DFT results

We ran B3LYP on RbK2CuSe2 (I4/mmm) and found that its absorption edge at α = 10 μm⁻¹ is 4.410 eV, its 589 nm reflectivity is 9.890 %, its refractive index n (λ = 589 nm) is 1.917, its 589 nm extinction coefficient is 0.000, its refractive index n (λ = 193 nm) is 1.870 and its 193 nm extinction coefficient is 1.591.

When Ba4TeSe3 (R-3m, #166) is calculated with PBEsol, the θ_D from elastic constants is 202.6 K.

When K6H4IBr (C2/m, #12) is calculated with HSE06, the formation energy is -0.7 eV per atom.

We ran r2SCAN on Rh2CuPb (Fm-3m, #225) and found that its crystal density is 12.90 g/cm3, its nearest-neighbor distance averaged over all atoms is 2.711 Å, its cell length a is 6.260 Å and its mean Pb-site bond distance (CN = 8) is 2.711 Å.

When TiVInC (P-3m1) is calculated with PET-OMAD-S (machine-learned potential), the second-order elastic constant C44 is 89.29 GPa, the polycrystalline Poisson's ratio ν (Hill average) is 0.232, the polycrystalline longitudinal sound velocity is 6.122 km/s, the shear sound speed (polycrystalline) is 3.616 km/s and the θ_D from elastic constants is 497.1 K.

When Ti3NbPt2 (P4/mmm, #123) is calculated with HSE06, the calculated energy gap is 0.0 eV.

We ran r2SCAN+D3(BJ) on Pt3SeS3Te2 (P3m1, #156) ((0001) in-plane biaxial strain of -1.2%) and found that its out-of-plane strain ε_⊥ for the (0001) orientation is 2.852 %.

We ran HSE06 on RbCO3 (R-3c) (remark: doubtful: the average over energy may be far from the value at the Fermi level itself, and can even change the other way) and found that its D(E) averaged from about 0.2 eV below to about 0.2 eV above E_F is 1.082 states/eV per atom.

We ran PET-OMAD-S (machine-learned potential) on RbLi2YCl6 (R-3, #148) and found that its arithmetic mean of the Voigt and Reuss shear moduli is 7.97 GPa, its VRH Young's modulus is 20.44 GPa, its second-order elastic constant C11 is 33.43 GPa, its second-order elastic constant C12 is 11.07 GPa, its second-order elastic constant C13 is 7.63 GPa and its second-order elastic constant C33 is 23.95 GPa.

We ran SOGGA on Cd4SeS2Te (Cm, #8) (remark: doubtful: the gap is so narrow that the bands may be inverted) and found that its direction-averaged hole mass m_h (harmonic mean) is 0.148 m0.

When β-AgMgSb (P4/nmm, #129) is calculated with HSE06, the calculated energy gap is 0.0 eV. Experimentally, AgMgSb (I-4c2) has a band gap of 0.16 eV (estimate from experiment).

When In3AlAs2SbP (Cm, #8) is calculated with r2SCAN+rVV10, the direction-averaged hole mass m_h (harmonic mean) is 0.144 m0.

We ran r2SCAN+rVV10 on BeCd3Se2Te2 (Pmm2, #25) and found that its cell volume per atom is 28 Å³ per atom.

We ran SG4 on SrAl2S4 (I422, #97) (remark: doubtful) and found that its direction-averaged hole mass m_h (harmonic mean) is 1.344 m0.

When HOF (P2_12_12_1, #19) (at 1 GPa) is calculated with HSE06+D3 (remark: without LO-TO splitting), the top zone-centre optical mode is 3449 cm^-1.

We ran HSE06 on Au3TaSe2Te2 (Cmm2, #35) and found that its m_e* is 0.32 m0.

We ran HSE06 on titanite-type CaGe2O5 (C2/c, #15) and found that its cell length a is 6.584 Å, its unit-cell parameter b is 8.779 Å, its c-axis lattice parameter is 6.908 Å, its crystal density is 4.814 g/cm3, its nearest-neighbor distance averaged over all atoms is 1.835 Å and its conventional unit cell angle β is 113.5 °. Experimentally, CaGe2O5 (phase not stated) has a density of 4.86 g/cm³.

When KHf2N3 (P-3m1, #164) is calculated with PET-OMat-S (machine-learned potential), the second-order elastic constant C44 is 45.27 GPa, the polycrystalline Poisson's ratio ν (Hill average) is 0.255, the polycrystalline longitudinal sound velocity is 5.207 km/s, the shear sound speed (polycrystalline) is 2.988 km/s and the θ_D from elastic constants is 409.7 K.

We ran r2SCAN on LiAt (F-43m, #216) and found that its formation energy is -1.4 eV per atom.

We ran LDA on In2Al2N3P (Cm, #8) (uniaxial strain ε = +1% along [001]) and found that its cell volume per atom is 15 Å³ per atom.

When Pb4Si3C (P3m1) is calculated with HSE12, the lowest optical phonon frequency at Γ (imaginary shown as negative) is 31.91 cm^-1.

We ran LAK on TaMoCo2 (Cmmm, #65) and found that its D(E) averaged from about 0.2 eV below to about 0.2 eV above E_F is 0.890 states/eV per atom and its mean magnitude of the group velocity on the Fermi surface is 4.080 10⁵ m/s.

When ScAlCO (P63mc) is calculated with r2SCAN, the cell volume per atom is 12 Å³ per atom. As measured, ScAlCO (R-3m) has a volume of 11.55 Å³/atom (293 K, diffraction).

When La2Mn2O3Se2 (I4/mmm, #139) is calculated with WC, the net spin moment is 0.0 μB per atom.

We ran HSE06 on MgAgAl4 (C2/m) (+0.8% biaxial strain in the (001) plane) and found that its cell volume per atom is 18 Å³ per atom.

We ran HSE06 on Sc4HfTiIr6 (C2/m, #12) ((100) in-plane biaxial strain of +0.5%) and found that its D(E) averaged from about 0.4 eV below to about 0.4 eV above E_F is 0.258 states/eV per atom, its strain energy is 0.895 meV/atom and its mean in-plane stress σ_∥ (positive = tensile) is 1.801 GPa.

We ran PET-OMat-S+D3(BJ) (machine-learned potential) on InGaBP3 (P3m1) and found that its cell volume per atom is 19 Å³ per atom.

We ran GW (G₀W₀@r2SCAN) on BSe (R-3m, #166) (remark: doubtful: the cell may not be fully relaxed) and found that its calculated minimum vertical band gap is 4.177 eV.

We ran HSE06 on Li2Mg2AlGaO6 (C2, #5) and found that its lowest optical phonon frequency at Γ (imaginary shown as negative) is 192.2 cm^-1.

We ran r2SCAN-L on ZrTiGeSi3 (C2, #5) (remark: doubtful: it includes the strain energy of another functional's geometry) and found that its formation energy is -0.4 eV per atom.

When AuAlSe2O8 (C2/m, #12) is calculated with PBEsol, the calculated minimum vertical band gap is 1.859 eV.

We ran PET-MAD-S 1.6 (machine-learned potential) on SrMgZn5 (I-4m2, #119) (remark: without LO-TO splitting) and found that its top zone-centre optical mode is 313 cm^-1.